First-principles data

Within PET-OMat-S (machine-learned potential), K₂TiMoO₆ [P4/mmm] (at 15 GPa) is found to have a volume per atom of 11 Å3/atom.

WMoS₄ [P6̄m2] (-1.5% biaxial strain in the (0001) plane) was studied in PBE+D3(BJ), where its volume per atom equals 17 Å3/atom.

NbMoS₄ [P6̄m2] was studied in PBE+D3(BJ), where its volume per atom equals 18 Å3/atom.

Within rev-vdW-DF2, GeReS2Se2 [P3m1] is found to have a volume per atom of 20 Å3/atom.

Mg₃GaAlO₆ [R3m] (+0.5% uniaxial strain along [0001]) was studied in r2SCAN meta-GGA, where its volume per atom equals 11 Å3/atom.

Within MACE-MPA-0 (machine-learned potential), Be₂YNbSi₂ [P3̄m1] is found to have a volume per atom of 15 Å3/atom.

Within DFT (PBEsol), CuZn2GaS4 [I-42m] is found to have a volume per atom of 19 Å3/atom. Experiment gives it a volume of 19.03 Å³/atom (299 K, diffraction).

Within PET-OMat-S (machine-learned potential), Nb₃Ge [Pm3̄m] is found to have a volume per atom of 17 Å3/atom. When Nb3Ge (Pm-3n) is measured, the volume is 17.25 Å³/atom (diffraction).

Within DFT (PBE), Zr₅FeSb₃ [P6₃/mcm] is found to have a volume per atom of 21 Å3/atom.

Within SevenNet-0+D3(BJ) (machine-learned potential), Ga₃AlN₄ [P3m1] is found to have a volume per atom of 11 Å3/atom.

Within DFT (PBEsol), Fe₂NiPtB₄ [Pm] is found to have a volume per atom of 8 Å3/atom.

Within rev-vdW-DF2, Hf2Zr3S7Se3 [P3m1] (+3% biaxial strain in the (0001) plane) is found to have a volume per atom of 24 Å3/atom.

Within PET-OMat-S (machine-learned potential), TaWRu2 [Pmmm] (at 5 GPa) is found to have a volume per atom of 15 Å3/atom.

Within SevenNet-0 (machine-learned potential), zinc-blende GaAs [F-43m] (-1% biaxial strain in the (001) plane) is found to have a volume per atom of 24 Å3/atom. In experiments on unstrained GaAs (F-43m), the volume is 22.59 Å³/atom (diffraction).

Within DFT (PBEsol), MnSi [Pm3̄m] is found to have a volume per atom of 11 Å3/atom. When MnSi (P213) is measured, the volume is 11.84 Å³/atom (diffraction).

PbHgTe₂ [R3̄m] was studied in DFT (PBEsol), where its volume per atom equals 30 Å3/atom.

Within revPBE, YSc2InN4 [P4mm] (at 2.5 GPa) is found to have a volume per atom of 13 Å3/atom.

Within DFT (PBEsol), TiCrAlC [P3m1] (-3% uniaxial strain along [0001]) is found to have a volume per atom of 12 Å3/atom.

Within PET-OMat-S (machine-learned potential), InBN₂ [P3m1] is found to have a volume per atom of 11 Å3/atom.

TaTe₄ [P4/mcc] was studied in PET-OMAD-S (machine-learned potential), where its volume per atom equals 29 Å3/atom. When TaTe4 (P4cc) is measured, the volume is 28.89 Å³/atom (diffraction).

Within PET-OMat-S (machine-learned potential), ZnSbS [Pnma] is found to have a volume per atom of 26 Å3/atom.

TiNiSi₂ [P4/mmm] (+1.5% biaxial strain in the (010) plane) was studied in SevenNet-l3i5 (machine-learned potential), where its volume per atom equals 13 Å3/atom.

cubic double perovskite Ba₂BiTaO₆ was studied in DFT (PBE), where its volume per atom equals 16 Å3/atom.

Within vdW-DF-C09, Mg₂SSe [P3m1] is found to have a volume per atom of 25 Å3/atom.

Within SCAN, Heusler ZrCu₂Al is found to have a volume per atom of 15 Å3/atom.

Within SevenNet-0 (machine-learned potential), Na₃ClI₂ [P3̄m1] (+3% biaxial strain in the (0001) plane) is found to have a volume per atom of 31 Å3/atom.

PdTe2 [P-3m1] (at 3 GPa) was studied in PET-MAD-S 1.6 (machine-learned potential), where its volume per atom equals 24 Å3/atom. In experiments on PdTe2 (P-3m1) at ambient pressure, the volume is 23.90 Å³/atom (113 K, diffraction).

Within DFT (PBE), PrCrSb₃ [Pbcm] is found to have a volume per atom of 25 Å3/atom.

Within PET-MAD-S 1.6 (machine-learned potential), MgCdTe₂ [P3m1] is found to have a volume per atom of 34 Å3/atom.

Within DFT (PBEsol), In3Na5O4 [I4/mmm] is found to have a volume per atom of 17 Å3/atom.

Within DFT (PBE), simple cubic Bi is found to have a volume per atom of 35 Å3/atom. Experiment gives Bi (R-3m) a volume of 35.38 Å³/atom (diffraction).

Within DFT (PBEsol), Pt2Mo-type VNi₂ (-1% uniaxial strain along [010]) is found to have a volume per atom of 11 Å3/atom. In experiments on unstrained VNi2 (Immm), the volume is 11.57 Å³/atom (diffraction).